Calculated properties

[PET-OMAD-S (machine-learned potential)] rhombohedral Si₄Zr₅ [R-3m], +0.75% biaxial strain in the (0001) plane: volume = 19.7 Å³ per atom
[PBEsol+SOC] tetragonal Br₄MnRb₂ [I4/mmm] (remark: not the ground state): largest spin moment on one atom = 4.423 μB, largest orbital moment on one atom, in size = 0.008 μB
[r²SCAN] Co8Al [I4/mmm], spins ferromagnetic: net moment = 1.54 μB per atom
[HSE06] monoclinic HgIrSe₄ [P2/m]: calculated band gap = 0.00 eV
[GGA-PBEsol] trigonal Cs₂F₆Pt [P-3m1]: density = 5.765 g/cm³, mean distance to the nearest neighbour = 2.214 Å, lattice constant a = 6.180 Å, lattice constant c = 5.006 Å, mean distance from the Cs site to its 12 nearest neighbours = 3.140 Å [expt.: a = 6.225, c = 5.018 Å (298 K, powder X-ray diffraction)]
[WC] MnCo [Pm-3m] (remark: doubtful: it includes the strain energy of another functional's geometry): energy of formation = -0.02 eV per atom
[BEEF-vdW] rhombohedral Ge₃Pb₂Sn₃ [R3m] (remark: doubtful: it includes the strain energy of another functional's geometry): energy of formation = 0.16 eV per atom
[r2SCAN+rVV10] monoclinic BiGe₂Se₃ [C2/m]: density = 5.787 g/cm³, mean distance to the nearest neighbour = 2.547 Å, lattice constant a = 11.27 Å, lattice constant b = 9.833 Å, lattice constant c = 7.777 Å, β of the conventional cell = 128.0 °